DFT results

* TlMnF3 (space group Pm-3m): B3PW91 calculated band gap 4.51 eV
* rhombohedral Ir1 Ni2 Sc4 Zn1 (space group R-3m), -1.5% uniaxial strain along [1-100], other dimensions held: PBEsol calculated band gap 0.00 eV
* orthorhombic As4 B1 In3 (space group Imm2): TASK calculated band gap 0.00 eV
* tetragonal Cu2 S4 Si1 Sr1 (space group P-42c): GW (G0W0@r²SCAN) calculated band gap 1.60 eV; vs lab value: Cu2 S4 Si1 Sr1 (P3121): band gap 3.04 eV (powder, 295 K, diffuse reflectance)
* monoclinic Ba2 Li4 S5 Se1 Sn2 Te2 (space group Cm): vdW-DF calculated band gap 1.79 eV
* cubic Mo2 Ti1 (space group Fd-3m), on the lattice of ZrMo2: vdW-DF-cx calculated band gap 0.00 eV
* tetragonal Fe7 Pd1 (space group I4/mmm), on the lattice of Fe7Ni: PBEsol calculated band gap 0.00 eV
* orthorhombic Mg3 N3 Nb1 (space group Cmcm): HSE06 calculated band gap 0.30 eV
* antiperovskite Ca3SnO: PBEsol+D3(BJ) calculated band gap 0.00 eV
* tetragonal Cr8 Nb1 (space group I4/mmm): r2SCAN calculated band gap 0.00 eV
* monoclinic Mg1 O3 Sn2 (space group C2/m), -2% biaxial strain in the (001) plane: r²SCAN+rVV10 calculated band gap 1.74 eV
* tetragonal Ag1 Cu1 La4 Ni8 Sb6 (space group I-42m): PBEsol+DMFT calculated band gap 0.00 eV
* cubic F6 Fr2 Ni1 (space group Fm-3m), +0.75% biaxial strain in the (001) plane: BEEF-vdW calculated band gap 1.88 eV
* monoclinic Al3 As4 In1 (space group Pc): r2SCAN calculated band gap 1.71 eV
* monoclinic As2O5 (arsenic anhydride) (space group C2/c): HSE06 calculated band gap 3.85 eV
* monoclinic Pt2 S2 Se1 Te1 (space group P21/m), at 1 GPa: LDA calculated band gap 0.00 eV
* tetragonal Cr1 N3 Nb1 Ti1 (space group I4mm): PBEsol+DMFT (remark: not the ground state) calculated band gap 0.00 eV
* orthorhombic Cl2 Cr1 F1 (space group Immm), +1% biaxial strain in the (001) plane: rev-vdW-DF2 calculated band gap 0.76 eV
* tetragonal Au1 Cs4 O2 Rb1 Te1 (space group P4/mmm): WC calculated band gap 1.27 eV
* monoclinic Br2 O6 Sr1 (space group C2/c): AM05 calculated band gap 4.18 eV
* monoclinic As1 Bi2 Se2 (space group C2/m), at 4 GPa: HSE06+D3(BJ) calculated band gap 0.17 eV
* CaMgCo2Si2 (space group P-3m1): mBEEF calculated band gap 0.00 eV
* orthorhombic Fe1 Hf2 Pb1 (space group Cmcm): HSE06 calculated band gap 0.00 eV
* monoclinic C4H4Cl2HgN2O (space group P21/c), at 4.5 GPa: DSH+SOC calculated band gap 4.83 eV